formula, symmetry, system, method, remark, result, expt.
Ba2MgAu, P3m1, -, DFT-LDA, doubtful: it includes the strain energy of another functional's geometry, energy of formation -0.29 eV/atom, -
Ca4La2AlInO2, I4/mmm, -, r2SCAN meta-GGA, -, energy of formation -1.53 eV/atom, -
Ba2AgN, R3m, -, r2SCAN meta-GGA, -, volume 28.9 Å³/atom, -
BaAuSn3, I4mm, -, r2SCAN meta-GGA, -, volume 28.6 Å³/atom, "volume 27.75 Å³/atom (293 K, diffraction)"
GaAsSiTe, P3m1, -, r²SCAN+D3(BJ), -, density 4.763 g/cm³; mean distance to the nearest neighbour 2.448 Å; lattice constant a 3.859 Å; lattice constant c 8.119 Å; mean distance from the Te site to its 3 nearest neighbours 2.600 Å, -
HfSn2O6, P-31m, -, vdW-DF3-opt1, without LO-TO splitting, top optical phonon 707 cm-1, -
ordered In0.5Ga0.5Se, P3m1, -, BEEF-vdW, without LO-TO splitting, top optical phonon 254 cm-1, -
KZrTe2, R3m, -, r2SCAN meta-GGA, -, density of states within about 0.4 eV of the Fermi level 0.535 states/eV per atom, -
ordered SrMg0.5Zn0.5, P4/mmm, -, PET-OMat-S (machine-learned potential), -, lowest optical phonon at the zone centre (negative if imaginary) 73.72 cm⁻¹, -
cubic Laves phase TiCr2, -, -3% biaxial strain parallel to (001), OFR2, -, "density of states within about 0.2 eV of the Fermi level 0.530 states/eV per atom; energy relative to the unstrained cell 23.68 meV/atom; mean in-plane stress, positive in tension -9.873 GPa", -
Rb2HfBr4I2, C2/m, -1.2% uniaxial deformation along [010], DFT (PBEsol), -, "energy relative to the unstrained cell 0.277 meV/atom; uniaxial stress, positive in tension -0.207 GPa", -
YRh2GaBC, Fmm2, -, HSE06 hybrid DFT, -, volume 14.4 Å³/atom, -
CdBeSSe, P3m1, -, DD-RSH-CAM, -, computed band gap 3.24 eV, -
HgZn3STe3, P3m1, -, Stillinger-Weber (force field), -, volume 27.1 Å³/atom, -
LiSrAs, P4/nmm, on the lattice of LiSrP, SOGGA, -, computed smallest direct gap 0.420 eV, -
TiTaNbRh, F-43m, -, r2SCAN meta-GGA, -, "density of states within about 0.2 eV of the Fermi level 0.930 states/eV per atom; Drude plasma energy (mean over directions) 4.564 eV; resistivity times mean free path, ρλ (mean over directions) 10.83 10⁻¹⁶ Ω m²", -
BaAl2Se4, Cccm, -, DFT (PBEsol), -, volume 28.0 Å³/atom, -
La2PdTe, R-3m, -, PET-OMat-S (machine-learned potential), -, shear modulus (Hill average) 16.42 GPa; Young's modulus (Hill average) 44.34 GPa; elastic constant C11 67.01 GPa; elastic constant C12 35.24 GPa; elastic constant C13 40.52 GPa; elastic constant C33 82.17 GPa, -
CuGeSbTe, R3m, -, DFT (PBEsol), -, lowest optical phonon at the zone centre (negative if imaginary) 38.91 cm⁻¹, -
ZrAg2, I4/mmm, -, DFT (PBEsol), -, energy of formation -0.10 eV/atom, -
Ca3GaO, Pm-3m, -, vdW-DF3-opt1, -, volume 21.0 Å³/atom, -
CaCd3O4, Cmmm, -, DD-r²SCANH, -, computed band gap 2.25 eV, -
Li2MgHgF6, R3, -, vdW-DF3-opt1, -, computed smallest direct gap 2.935 eV, -
baddeleyite-type hafnium(IV) oxide, -, -, evGW@r²SCAN, -, computed band gap 6.43 eV, band gap 5.7 eV (monoclinic)
Ac4Se3STe2, Cm, -0.5% uniaxial deformation along [010], rMGGAC, -, computed band gap 2.69 eV, -
ordered Mo0.75W0.25O3, P1, -, r2SCAN meta-GGA, -, bulk modulus 39 GPa, -
manganese aluminium boride MAB phase, -, "uniaxial ε_[100] = +2%, ε_⊥ = 0", DFT-LDA, -, net moment 0.13 μB/atom, -
Pb4GeSn3, P2, -, BEEF-vdW, -, energy of formation 0.19 eV/atom, -
Sc3Os3Ge2Si, P-62m, -, vdW-DF2, -, density of states within about 0.2 eV of the Fermi level 0.237 states/eV per atom, -
AgMnCdAlO4, I-4, -, PBEsol+U, -, net moment 0.63 μB/atom, -
AuBC4N4, P-43m, -, ωB97X, -, volume 19.1 Å³/atom, -
Ti2RuPdGa2, P-6m2, under 12 GPa pressure, MACE-MPA-0 (machine-learned potential), without LO-TO splitting, top optical phonon 299 cm-1, -